Calculations on NaTaOCl4 [C2] with BEEF-vdW yield a volume of 25 Å³ per atom.

Calculations on ZrSeTe [P-3m1] with rVV10 yield a volume of 29 Å³ per atom.

Calculations on B2NP [R3m] with GGA-PBEsol yield a volume of 9 Å³ per atom.

Calculations on SrS [R3m] with GGA-PBEsol yield a volume of 27 Å³ per atom. When SrS (Fm-3m) is measured, the volume is 27.14 Å³/atom (diffraction).